In experiments on Na2MgPb (P63/mmc), the volume is 28.75 Å³/atom (293 K, diffraction).
Q: What does PBE give for hexagonal Na<sub>2</sub>MgPb (P6<sub>3</sub>/mmc, No. 194)?
A: The average volume per atom is 29.5 Å³ per atom.

Task: estimate the PBEsol result for orthorhombic Na<sub>9</sub>Sb<sub>2</sub>P (Immm, No. 71).
Answer: average volume per atom 24.2 Å³ per atom

Task: estimate the PBEsol result for trigonal MgHgZnTe<sub>3</sub> (P3m1, No. 156).
Answer: average volume per atom 31.9 Å³ per atom

Q: What does EAM (force field) give for rhombohedral CoPt<sub>3</sub>Pd<sub>8</sub>Ni<sub>4</sub> (R3m, No. 160)?
A: The average volume per atom is 13.8 Å³ per atom.

In the lab, Ni2TlS2 (I4/mmm) shows a volume of 18.36 Å³/atom (diffraction).
Q: What does LDA give for tetragonal Ni<sub>2</sub>TlS<sub>2</sub> (I4/mmm, No. 139)?
A: The average volume per atom is 16.8 Å³ per atom.

Task: estimate the PBE result for hexagonal rubidium graphite (P6/mmm, No. 191).
Answer: average volume per atom 13.9 Å³ per atom

Q: What does MACE-MPA-0 (machine-learned potential) give for Sn3SiGe8 (P31m)?
A: The average volume per atom is 26.0 Å³ per atom.

Experiment gives MgSiO3 (R-3) a volume of 8.75 Å³/atom (diffraction).
Q: What does SevenNet-l3i5 (machine-learned potential) give for akimotoite (magnesium metasilicate)?
A: The average volume per atom is 9.1 Å³ per atom.

Q: What does PET-OMat-S (machine-learned potential) give for cubic Ta<sub>4</sub>C<sub>3</sub>P (Pm-3m, No. 221)?
A: The average volume per atom is 12.6 Å³ per atom.

Task: estimate the PBEsol result for orthorhombic RuIr<sub>2</sub>NiAl<sub>4</sub> (Pmmm, No. 47).
Answer: average volume per atom 12.9 Å³ per atom

Q: What does PBEsol give for cubic BaCuInH<sub>6</sub> (F-43m, No. 216)?
A: The average volume per atom is 12.6 Å³ per atom.

Q: What does PBEsol give for rhombohedral ordered Mg<sub>0.5</sub>Cd<sub>0.5</sub>Te (R3m, No. 160)?
A: The average volume per atom is 33.6 Å³ per atom.

Task: estimate the LAK result for Ta3NbC4 (Pm-3m).
Answer: average volume per atom 11.4 Å³ per atom

Q: What does PET-OMat-S (machine-learned potential) give for Ti3VO8 (C2/m)?
A: The average volume per atom is 10.6 Å³ per atom.

Task: estimate the PBEsol result for tetragonal ordered Si<sub>0.5</sub>Ge<sub>2.5</sub>N<sub>4</sub> (I-4, No. 82).
Answer: average volume per atom 11.0 Å³ per atom

Task: estimate the rev-vdW-DF2 result for rhombohedral ZnBi<sub>2</sub>Te<sub>4</sub> (R-3m, No. 166).
Answer: average volume per atom 31.4 Å³ per atom

Task: estimate the PBE+D3(BJ) result for orthorhombic ordered Ge<sub>0.5</sub>Si<sub>0.5</sub>O<sub>2</sub> (C222<sub>1</sub>, No. 20).
Answer: average volume per atom 13.4 Å³ per atom

Task: estimate the rev-vdW-DF2 result for monoclinic ordered WTe<sub>0.5</sub>S<sub>0.5</sub>Se (Pm, No. 6).
Answer: average volume per atom 21.1 Å³ per atom

Q: What does MACE-MPA-0 (machine-learned potential) give for trigonal Ti<sub>2</sub>NCl (P-3m1, No. 164) (remark: doubtful: it relaxed to a cell whose proportions differ from the given one's by over 8%)?
A: The average volume per atom is 12.9 Å³ per atom.

Task: estimate the r2SCAN result for monoclinic CaY<sub>2</sub>Se<sub>4</sub> (P2/m, No. 10).
Answer: average volume per atom 28.4 Å³ per atom

Task: estimate the PET-MAD-S 1.6 (machine-learned potential) result for monoclinic ordered Al<sub>0.25</sub>In<sub>0.25</sub>Ga<sub>0.5</sub>Sb<sub>0.75</sub>As<sub>0.25</sub> (Pm, No. 6).
Answer: average volume per atom 28.9 Å³ per atom

Q: What does PBEsol give for monoclinic ScGa<sub>2</sub>Al<sub>3</sub>N<sub>6</sub> (C2/m, No. 12)?
A: The average volume per atom is 9.2 Å³ per atom.

Q: What does PBEsol give for hexagonal NiMoP<sub>2</sub> (P6<sub>3</sub>/mmc, No. 194)?
A: The average volume per atom is 13.1 Å³ per atom.

In the lab, Ag2Te (P21/c) shows a volume of 22.61 Å³/atom (diffraction).
Task: estimate the PBEsol result for monoclinic silver telluride.
Answer: average volume per atom 21.8 Å³ per atom

Q: What does SCAN give for tetragonal In<sub>5</sub>GaN<sub>6</sub> (P-4m2, No. 115)?
A: The average volume per atom is 14.8 Å³ per atom.

Q: What does MACE-MPA-0 (machine-learned potential) give for TiIn3O6 (R3)?
A: The average volume per atom is 12.6 Å³ per atom.

Task: estimate the PET-OMat-S (machine-learned potential) result for monoclinic SnSi<sub>5</sub>Ge<sub>5</sub>C (Cm, No. 8).
Answer: average volume per atom 20.7 Å³ per atom

Q: What does SCAN give for triclinic ordered Hf<sub>0.5</sub>Ti<sub>0.5</sub>GeO<sub>4</sub> (P-1, No. 2)?
A: The average volume per atom is 10.4 Å³ per atom.

Task: estimate the PET-OMat-S+D3(BJ) (machine-learned potential) result for monoclinic ordered W<sub>0.5</sub>Mo<sub>0.5</sub>Te<sub>2</sub> (C2/m, No. 12).
Answer: average volume per atom 24.3 Å³ per atom

Q: What does PBEsol give for Zr2Hf2C3N (I4/mmm)?
A: The average volume per atom is 12.3 Å³ per atom.

Q: What does PBEsol give for MgFeF4 (Cmmm)?
A: The average volume per atom is 11.5 Å³ per atom.

When As (R-3m) is measured, the volume is 21.52 Å³/atom (299 K, diffraction).
Task: estimate the MACE-MPA-0+D3(BJ) (machine-learned potential) result for gray arsenic.
Answer: average volume per atom 21.7 Å³ per atom